Calculations on Rb<sub>3</sub>Au<sub>3</sub>As<sub>2</sub> (R-3m, no. 166) with r²SCAN+rVV10 yield a net magnetic moment of 0.0 μB/atom.
With DFT (r2SCAN), we obtain for TiVC<sub>2</sub> (C2/m, no. 12) a net magnetic moment of 0.0 μB/atom.
Calculations on BiCo2O6 (P-31m) with r²SCAN+U yield a net magnetic moment of 0.1 μB/atom.
Calculations on ZnNi<sub>4</sub>O<sub>5</sub> (C2/m, no. 12) with r²SCAN+U yield a net magnetic moment of 0.0 μB/atom.
Calculations on VPd (P4/mmm, no. 123) with DFT (r2SCAN) yield a net magnetic moment of 0.0 μB/atom.
With DFT (r2SCAN), we obtain for SrPt<sub>6</sub>As<sub>2</sub> (Pa-3, no. 205) a net magnetic moment of 0.0 μB/atom.
With DFT (r2SCAN), we obtain for SrSi<sub>7</sub>P<sub>10</sub> (P1, no. 1) a net magnetic moment of 0.0 μB/atom.
With DFT (r2SCAN), we obtain for Ho<sub>5</sub>AsS<sub>5</sub> (C2/m, no. 12) (remark: 4f moments left out) a net magnetic moment of 0.0 μB/atom.
Calculations on AgMg<sub>2</sub>AlTe<sub>4</sub> (Pmn2<sub>1</sub>, no. 31) with DFT (r2SCAN) yield a net magnetic moment of 0.0 μB/atom.
With DFT (r2SCAN), we obtain for ZnHfTe (P4/nmm) (remark: the magnetic order is undecided) a net magnetic moment of 0.2 μB/atom.
With DFT (r2SCAN), we obtain for ScZrAs<sub>2</sub> (I4<sub>1</sub>/amd, no. 141) a net magnetic moment of 0.0 μB/atom.
Calculations on TbZnSn (P6<sub>3</sub>/mmc, no. 194) with DFT (r2SCAN) (remark: 4f moments left out) yield a net magnetic moment of 0.0 μB/atom.
With DFT (r2SCAN), we obtain for Zr<sub>2</sub>AlSi<sub>2</sub> (P4/mbm, no. 127) a net magnetic moment of 0.0 μB/atom.
With DFT (r2SCAN), we obtain for SrHfP<sub>2</sub> (R-3m, no. 166) a net magnetic moment of 0.0 μB/atom.
Calculations on Sm2Fe15Al2N3 (R-3m) with DFT (r2SCAN) (remark: 4f moments left out) yield a net magnetic moment of 1.7 μB/atom.
With hybrid DFT (HSE06), we obtain for rocksaline MgMoN<sub>2</sub> a net magnetic moment of 0.0 μB/atom.
With DFT (r2SCAN), we obtain for La3Au3Sb4 (I-43d) a net magnetic moment of 0.0 μB/atom.
Calculations on Sc7Ni2Te2 (Imm2) with DFT (r2SCAN) (remark: the magnetic order is undecided) yield a net magnetic moment of 0.1 μB/atom.
With hybrid DFT (HSE06), we obtain for BaCuScS<sub>3</sub> (Cmcm, no. 63) a net magnetic moment of 0.0 μB/atom.
Calculations on YMoO3 (Pnma) with r²SCAN+U+rVV10 yield a net magnetic moment of 0.0 μB/atom.
With r²SCAN+rVV10, we obtain for Magnéli phase V<sub>5</sub>O<sub>9</sub> a net magnetic moment of 0.5 μB/atom.
With DFT (r2SCAN), we obtain for Bi3Se2S2 (C2/m) a net magnetic moment of 0.0 μB/atom.
Measurements on YCo3 (R-3m) find a saturation moment per atom of 0.3125 μB (polycrystal, 4.2 K, magnetisation isotherms to 10 T). With DFT (r2SCAN), we obtain for YCo<sub>3</sub> (R-3m, no. 166) a net magnetic moment of 1.0 μB/atom.
Calculations on NaSrB<sub>12</sub> (Fm-3m, no. 225) with DFT (r2SCAN) yield a net magnetic moment of 0.0 μB/atom.
Calculations on ordered CdGeSb₁.₅P₀.₅ (C2) with r²SCAN+rVV10 yield a net magnetic moment of 0.0 μB/atom.
Calculations on SrCa3O4 (C2/m) with r²SCAN+U yield a net magnetic moment of 0.0 μB/atom.
With hybrid DFT (HSE06), we obtain for CdBeS<sub>2</sub> (I-42d, no. 122) a net magnetic moment of 0.0 μB/atom.
With DFT (r2SCAN), we obtain for Ti<sub>5</sub>Al<sub>3</sub>C (P6<sub>3</sub>/mcm, no. 193) a net magnetic moment of 0.0 μB/atom.
In the lab, HoCo2Ge2 (I4/mmm) shows a saturation moment per atom of 1.78 μB (in a saturating field, along c, 1.85 K, SQUID magnetization isotherm up to 70 kOe). Calculations on HoCo₂Ge₂ (I4/mmm, #139) with DFT-PBEsol (remark: 4f moments left out) yield a net magnetic moment of 0.0 μB/atom.
With r²SCAN+rVV10, we obtain for wurtzite zinc sulfide a net magnetic moment of 0.0 μB/atom.
With DFT (r2SCAN), we obtain for CeSn<sub>3</sub> (Pm-3m, no. 221) (remark: the magnetic order is undecided) a net magnetic moment of 0.3 μB/atom.
Calculations on Ba<sub>3</sub>Ge<sub>2</sub>As<sub>4</sub> (P2<sub>1</sub>/c, no. 14) with r²SCAN+rVV10 yield a net magnetic moment of 0.0 μB/atom.